{"compound": "Tl2ZnTe2", "space_group": "Ibam", "method": "r2SCAN+rVV10", "volume [Å^3/atom]": 32.9}
{"compound": "MnTi5Nb18O36", "space_group": "P3", "method": "r2SCAN+U", "volume [Å^3/atom]": 13.2}
{"compound": "BaCrTeO6", "space_group": "C2", "method": "HSE06 hybrid DFT", "volume [Å^3/atom]": 14.7}
{"compound": "Nb4VGe3", "space_group": "I4/mcm", "method": "r2SCAN meta-GGA", "volume [Å^3/atom]": 16.0}
{"compound": "ThSi2-type USi2", "method": "r2SCAN meta-GGA", "volume [Å^3/atom]": 18.7, "measured": "volume = 18.14 Å³/atom (diffraction)"}
{"compound": "β-Mg2Si", "method": "r2SCAN meta-GGA", "volume [Å^3/atom]": 21.1, "measured": "volume = 21.22 Å³/atom (diffraction)"}
{"compound": "Sr23CuHf4O32", "space_group": "Cm", "method": "r2SCAN0", "volume [Å^3/atom]": 17.1}
{"compound": "CuAsTe", "space_group": "Pnma", "method": "r2SCAN meta-GGA", "volume [Å^3/atom]": 24.7}
{"compound": "LiBa2Fe2N3", "space_group": "C2/c", "method": "r2SCAN meta-GGA", "volume [Å^3/atom]": 17.2}
{"compound": "luzonite Ga3AlAs4", "space_group": "P-43m", "method": "r2SCAN+rVV10", "volume [Å^3/atom]": 22.6}
{"compound": "La2Y3Ru2", "space_group": "C2/m", "method": "r2SCAN meta-GGA", "volume [Å^3/atom]": 28.1}
{"compound": "Y2SiS", "space_group": "I41/amd", "method": "r2SCAN meta-GGA", "volume [Å^3/atom]": 23.3}
{"compound": "arsenopyrite-type IrN2", "method": "r2SCAN meta-GGA", "volume [Å^3/atom]": 9.2}
{"compound": "CNSOF5", "space_group": "P-1", "method": "r2SCAN+rVV10", "volume [Å^3/atom]": 12.2, "measured": "volume = 13.44 Å³/atom (diffraction)"}
{"compound": "BiCuP2S6", "space_group": "P-1", "method": "r2SCAN+rVV10", "volume [Å^3/atom]": 21.6}
{"compound": "Nd2BC", "space_group": "C2/m", "method": "r2SCAN+D4", "volume [Å^3/atom]": 21.8}
{"compound": "Cu2InAlSe3S", "space_group": "P1", "method": "HSE06 hybrid DFT", "volume [Å^3/atom]": 22.5}
{"compound": "LaCo2GeC", "space_group": "Cmcm", "method": "r2SCAN meta-GGA", "volume [Å^3/atom]": 14.9}
{"compound": "ErPdSn", "space_group": "P-62m", "method": "r2SCAN meta-GGA", "volume [Å^3/atom]": 21.1}
{"compound": "Ba2Al2I", "space_group": "P63/mmc", "method": "r2SCAN meta-GGA", "volume [Å^3/atom]": 36.7}
{"compound": "Tl3SbS3", "space_group": "R3m", "method": "HSE06 hybrid DFT", "volume [Å^3/atom]": 30.1}
{"compound": "cubic BaTiO3", "space_group": "Pm-3m", "system": "no spin", "method": "r2SCAN meta-GGA", "volume [Å^3/atom]": 12.7, "measured": "BaTiO3 (Pm-3m): volume = 12.86 Å³/atom (diffraction)"}
{"compound": "Rb2Sc2B2TeO10", "space_group": "P21/c", "method": "r2SCAN meta-GGA", "volume [Å^3/atom]": 12.2}
{"compound": "Ba24Sr7PbO32", "space_group": "R3m", "method": "r2SCAN meta-GGA", "volume [Å^3/atom]": 20.5}
{"compound": "CuZnAuSiTeSe2S", "space_group": "P21", "method": "r2SCAN meta-GGA", "volume [Å^3/atom]": 23.4}
{"compound": "L12 Pt3Ga", "space_group": "Pm-3m", "method": "r2SCAN meta-GGA", "volume [Å^3/atom]": 14.9, "measured": "Pt3Ga (P4/mbm): volume = 14.76 Å³/atom (diffraction)"}
{"compound": "Ru5Rh7", "space_group": "Cmmm", "method": "r2SCAN meta-GGA", "volume [Å^3/atom]": 13.6}
{"compound": "Ca7Zn24GeO32", "space_group": "P1", "method": "B3LYP", "volume [Å^3/atom]": 13.4}
{"compound": "ScSb", "space_group": "Pm-3m", "system": "ISPIN = 1", "method": "r2SCAN meta-GGA", "volume [Å^3/atom]": 23.7, "measured": "ScSb (Fm-3m): volume = 25.05 Å³/atom (diffraction)"}
{"compound": "calcite-type FeBO3", "space_group": "R-3c", "method": "r2SCAN meta-GGA", "volume [Å^3/atom]": 8.9, "measured": "volume = 8.95 Å³/atom (diffraction)"}
{"compound": "ThAg2", "space_group": "P6/mmm", "method": "r2SCAN meta-GGA", "volume [Å^3/atom]": 22.9, "measured": "volume = 22.65 Å³/atom (diffraction)"}
{"compound": "Pr2AsSe", "space_group": "R-3m", "system": "no spin", "method": "r2SCAN meta-GGA", "volume [Å^3/atom]": 27.9}